First-principles data

Formula & Symmetry & lab value & Functional & Remark & Highest-frequency Γ mode without LO–TO splitting [cm⁻¹] \\
\hline
MoO2Cl2·H2O & Pmn21 & - & r2SCAN+rVV10 & without LO-TO splitting & 3715 \\
ZnInGaSe$_4$ & I-4 & - & r2SCAN+rVV10 & without LO-TO splitting & 252 \\
ZnBr2 & I41/acd & - & r2SCAN+rVV10 & without LO-TO splitting & 236 \\
BaPt4Ge12 & Im-3 & - & r2SCAN meta-GGA & without LO-TO splitting & 228 \\
SrCoO3 & Pna21 & - & r2SCAN+U & without LO-TO splitting & 674 \\
Cu$_3$TaTe$_2$S$_2$ & Cmm2 & - & r2SCAN meta-GGA & without LO-TO splitting & 409 \\
germanium diarsenide & Pbam & - & r2SCAN+rVV10 & without LO-TO splitting & 299 \\
CaZnOS & P63mc & - & r2SCAN meta-GGA & without LO-TO splitting & 620 \\
NbNiSi & Pnma & - & r2SCAN meta-GGA & without LO-TO splitting & 424 \\
ZnRuTeO$_6$ & P4$_2$nm & - & r2SCAN meta-GGA & without LO-TO splitting & 751 \\
cobalt trifluoride & P4/mbm & - & r2SCAN+U & has imaginary modes; without LO-TO splitting & 630 \\
CsNp(PO$_4$)$_2$ & P-3 & - & r2SCAN meta-GGA & without LO-TO splitting & 1254 \\
Ba$_2$Ti$_6$O$_{13}$ & C2/m & - & r2SCAN+U & without LO-TO splitting & 838 \\
RbLi(BH4)2 & Cmc21 & - & r2SCAN meta-GGA & has imaginary modes; without LO-TO splitting & 2457 \\
MgVO$_3$ & Cmcm & - & r2SCAN+U & without LO-TO splitting & 993 \\
Mn$_3$PdO$_8$ & R-3m & - & r2SCAN+U+rVV10 & without LO-TO splitting & 621 \\
BaBi$_2$O$_6$ & P-31m & - & r2SCAN meta-GGA & without LO-TO splitting & 574 \\
potassium hexafluoroarsenate & R-3 & highest zone-centre phonon = 703 cm⁻¹ (powder, infrared absorption) & r2SCAN meta-GGA & without LO-TO splitting & 678 \\
CaCu2SiS4 & I-42m & - & r2SCAN meta-GGA & without LO-TO splitting & 515 \\
ScAgGe & P-62m & - & r2SCAN meta-GGA & without LO-TO splitting & 237 \\
VWO4 & P-1 & - & r2SCAN+U & without LO-TO splitting & 808 \\
Sr$_3$V$_2$O$_6$ & P-1 & - & r2SCAN+U & without LO-TO splitting & 627 \\
bismuth oxyfluoride & Pnma & - & r2SCAN+rVV10 & without LO-TO splitting & 516 \\
La$_3$AlCrS$_7$ & P2$_1$ & - & r2SCAN meta-GGA & without LO-TO splitting & 479 \\
Cs$_2$PdH$_4$ & P4$_2$/mnm & - & r2SCAN+rVV10 & without LO-TO splitting & 1867 \\
Na3GaB4O9 & P21/m & - & r2SCAN meta-GGA & without LO-TO splitting & 1394 \\
boron nitride & Fmm2 & BN (hexagonal, P63/mmc): highest zone-centre phonon = 1370 cm⁻¹ (Lorentz oscillator parameters from literature infrared data) & r2SCAN+rVV10 & without LO-TO splitting & 1372 \\
YCu$_7$O$_{12}$ & Im-3 & - & r2SCAN meta-GGA & without LO-TO splitting & 632 \\
NaH6TeO6F & R3 & - & r2SCAN+rVV10 & without LO-TO splitting & 3248 \\
CaGeVO$_5$ & C2/c & - & r2SCAN+U & has imaginary modes; without LO-TO splitting & 879 \\
SrCaCuO3 & C2/m & - & r2SCAN meta-GGA & without LO-TO splitting & 599 \\
Al2GeO & I-42d & - & r2SCAN meta-GGA & has imaginary modes; without LO-TO splitting & 464 \\